Simulation summary

tellurium-I | WC | calculated smallest direct gap: 0.173 eV; vs expt.: band gap 0.33 eV
ordered AlP0.5As0.25Sb0.25 (space group P-42m) | B3PW91 | calculated smallest direct gap: 1.697 eV